| Compound | Space group | System | Method | Remark | Result | observed |
|---|---|---|---|---|---|---|
| TaCo5Zn4 | P4/mmm, #123 | on the lattice of TaPd5Zn4 | DFT (PBEsol) | - | stiffness matrix element C13 49.74 GPa; stiffness matrix element C33 49.21 GPa; stiffness matrix element C44 51.93 GPa; maximum local spin moment 1.364 μB; Poisson's ratio (Hill) 0.310; longitudinal wave velocity of the polycrystalline aggregate 3.121 km s⁻¹ | - |
| TaNb2Mo13 | P4/mmm, #123 | - | LDA (VWN) | doubtful | DOS near E_F (about ±0.4 eV) 0.501 states/eV per atom | - |
| InSH | P-6m2, #187 | on the lattice of ScSH | DFT (r2SCAN) | - | Debye temperature Θ_D from the average sound velocity 256.7 K | - |
| USi3 | Pm-3m, #221 | +1% biaxial strain in the (001) plane | OFR2 | - | average volume per atom 16 Å^3/atom | unstrained USi3 (Pm-3m): volume 16.44 Å³/atom (diffraction) |
| Ga2GeN | P63/mmc, #194 | at 3 GPa | BEEF-vdW | - | average volume per atom 14 Å^3/atom | - |
| MgCd3S2Se2 | Fmm2, #42 | - | PET-OMAD-S (machine-learned potential) | without LO-TO splitting | top zone-centre optical mode 326 cm⁻¹ | - |
| RhAgF6 | R-3 | - | SevenNet-0 (machine-learned potential) | doubtful: it relaxed to a cell whose proportions differ from the given one's by over 8% | stiffness matrix element C44 11.00 GPa; Poisson's ratio (Hill) 0.280; longitudinal wave velocity of the polycrystalline aggregate 2.286 km s⁻¹; shear sound speed (polycrystalline) 1.263 km s⁻¹; Debye temperature Θ_D from the average sound velocity 168.3 K | - |
| FeRu4In5 | P4/mmm, #123 | - | hybrid DFT (HSE06) | - | net spin moment 0.3 Bohr magnetons per atom | - |